{"compound": "Cd2Sn2SbP3", "space_group": "C2, No. 5", "method": "r²SCAN+rVV10", "highest lattice vibrational frequency [cm^-1]": 344, "highest LO phonon frequency at Γ [cm^-1]": 344, "DOS-weighted average phonon frequency ωav [cm^-1]": 177, "Debye temperature from the mean phonon frequency [K]": 339, "largest phonon band gap [cm^-1]": 57, "zero-point energy (ZPE) [meV/atom]": 32.9}
{"compound": "SnO2 (tin dioxide)", "space_group": "Pbcn, No. 60", "method": "r2SCAN", "highest lattice vibrational frequency [cm^-1]": 758, "DOS-weighted average phonon frequency ωav [cm^-1]": 386, "Debye temperature from the mean phonon frequency [K]": 740, "largest phonon band gap [cm^-1]": 45, "zero-point energy (ZPE) [meV/atom]": 71.7, "mass-specific isochoric heat capacity at 298 K [J/(g K)]": 0.366, "measured": "SnO2 (P42/mnm): Debye temperature 555 K (single crystal, from elastic constants, from ultrasonic elastic constants)"}
{"compound": "YRuO3", "space_group": "Pnma", "method": "r2SCAN", "highest lattice vibrational frequency [cm^-1]": 666, "highest LO phonon frequency at Γ [cm^-1]": 666, "DOS-weighted average phonon frequency ωav [cm^-1]": 347, "Debye temperature from the mean phonon frequency [K]": 667, "largest phonon band gap [cm^-1]": 0, "zero-point energy (ZPE) [meV/atom]": 64.6}
{"compound": "CuVO4", "space_group": "Imma", "method": "r²SCAN+rVV10", "highest lattice vibrational frequency [cm^-1]": 930, "highest LO phonon frequency at Γ [cm^-1]": 921, "DOS-weighted average phonon frequency ωav [cm^-1]": 409, "Debye temperature from the mean phonon frequency [K]": 785, "largest phonon band gap [cm^-1]": 41, "zero-point energy (ZPE) [meV/atom]": 76.1}
{"compound": "HfVGe", "space_group": "I4/mmm", "method": "r2SCAN", "highest lattice vibrational frequency [cm^-1]": 307, "DOS-weighted average phonon frequency ωav [cm^-1]": 189, "Debye temperature from the mean phonon frequency [K]": 362, "largest phonon band gap [cm^-1]": 0, "zero-point energy (ZPE) [meV/atom]": 35.1, "mass-specific isochoric heat capacity at 298 K [J/(g K)]": 0.230}
{"compound": "YScIrO6", "space_group": "P-31c", "method": "r2SCAN", "highest lattice vibrational frequency [cm^-1]": 736, "DOS-weighted average phonon frequency ωav [cm^-1]": 361, "Debye temperature from the mean phonon frequency [K]": 693, "largest phonon band gap [cm^-1]": 46, "zero-point energy (ZPE) [meV/atom]": 67.2, "mass-specific isochoric heat capacity at 298 K [J/(g K)]": 0.405}
{"compound": "Li2(OH)I", "space_group": "Pnma, No. 62", "method": "r2SCAN", "highest lattice vibrational frequency [cm^-1]": 3700, "highest LO phonon frequency at Γ [cm^-1]": 3700, "DOS-weighted average phonon frequency ωav [cm^-1]": 558, "Debye temperature from the mean phonon frequency [K]": 1071, "largest phonon band gap [cm^-1]": 2895, "zero-point energy (ZPE) [meV/atom]": 103.8}
{"compound": "Cs2BeCrS4", "space_group": "Fddd", "method": "r²SCAN+rVV10", "highest lattice vibrational frequency [cm^-1]": 563, "highest LO phonon frequency at Γ [cm^-1]": 563, "DOS-weighted average phonon frequency ωav [cm^-1]": 214, "Debye temperature from the mean phonon frequency [K]": 410, "largest phonon band gap [cm^-1]": 76, "zero-point energy (ZPE) [meV/atom]": 39.8}